First-principles data

crystal & space group & system & functional & remark & volume per atom [Å³ per atom] & experiment \\
\hline
C$_{3}$Si$_{2}$ & Imm2 & - & GFN1-xTB (tight binding) & - & 10 & - \\
chalcopyrite CuBS$_{2}$ & - & +1% [110] uniaxial strain & r2SCAN meta-GGA & - & 14 & - \\
Mn$_{3}$Ir & Pm$\bar{3}$n & - & r²SCAN-L & not the ground state; doubtful & 13 & - \\
MgCdZnSe$_{3}$ & Cm & - & r2SCAN meta-GGA & - & 26 & - \\
InScO$_{3}$ & R3c & - & PET-MAD-S 1.6 (machine-learned potential) & - & 12 & - \\
Cu2Sb & P4/nmm & - & HISS & - & 16 & volume = 16.28 Å³/atom (diffraction) \\
Te$_{2}$P$_{2}$Se & C2/m & - & rVV10 & - & 26 & - \\
ScCuSe$_{2}$ & R$\bar{3}$m & - & r2SCAN meta-GGA & - & 25 & - \\
Sr2AsBr & R-3m & under biaxial strain of +3.6% in the (0001) plane & DFT (PBEsol) & - & 33 & - \\
Cs2ScAlTe4 & C2 & +2% biaxial strain in the (001) plane & DFT (PBEsol) & - & 42 & - \\
Cs$_{2}$SiClBr$_{5}$ & I4mm & - & r2SCAN meta-GGA & - & 34 & - \\
tungsten digermanide & P6$_{2}$22 & - & CHGNet 0.3.0 (machine-learned potential) & - & 16 & - \\
Mg$_{3}$Se$_{2}$Te & Imm2 & - & HSE06 hybrid DFT & - & 29 & - \\
HfTiAuCu & P4mm & - & r2SCAN meta-GGA & - & 17 & - \\
SrMoSe$_{4}$ & I4$_{1}$/a & - & DFT (PBEsol) & - & 29 & - \\
beta-beryllium monoxide & - & +1.5% [100] uniaxial strain & r²SCAN+D3(BJ) & - & 7 & unstrained BeO (P42/mnm): volume = 6.97 Å³/atom (diffraction) \\
PbGe$_{4}$SeTe$_{4}$ & I4/mmm & - & DFT (PBEsol) & - & 26 & - \\
Ga$_{3}$BN$_{4}$ & P6$_{3}$mc & - & DFT (PBEsol) & - & 10 & - \\
Sn3PbCl4I4 & P1 & - & DFT-LDA & - & 32 & - \\
LiCuTe & F-43m & - & r2SCAN meta-GGA & - & 20 & - \\
In$_{2}$BNP$_{2}$ & Cm & - & r²SCAN+SOC & - & 17 & - \\
BaSrCa$_{2}$P$_{2}$O & I4mm & - & TM & - & 24 & - \\
Bi$_{3}$SbS$_{3}$Te$_{3}$ & Pm & - & r²SCAN+D3(BJ)-ATM & - & 30 & - \\
Ra$_{2}$LaMoO$_{6}$ & Fm$\bar{3}$m & - & PET-MAD-S 1.6 (machine-learned potential) & - & 16 & - \\
indium(II) selenide & R$\bar{3}$m & - & DFT-LDA & - & 28 & - \\
InGa$_{5}$Sb$_{6}$ & Pmm2 & - & r2SCAN meta-GGA & - & 30 & - \\
CB$_{4}$Cl$_{6}$O & R3m & under 3 GPa pressure & rVV10 & - & 18 & CB4Cl6O (R3m) at ambient pressure: volume = 22.69 Å³/atom (292 K, diffraction) \\
Pd$_{2}$AuZn$_{3}$ & P4/mmm & - & DFT-LDA & - & 14 & - \\
ZrNiCuAl & P6$_{3}$mc & - & EAM (force field) & - & 16 & - \\
WMo$_{2}$S$_{5}$Te & P3m1 & biaxially strained by +0.5% in the (0001) plane & HSE06+D3(BJ) & - & 18 & - \\
γ-lead tetragermanate & - & - & DFT (PBEsol) & - & 13 & volume = 12.59 Å³/atom (diffraction) \\
AlBAs$_{2}$ & P$\bar{4}$m2 & biaxially strained by -1% in the (001) plane & TM & - & 18 & - \\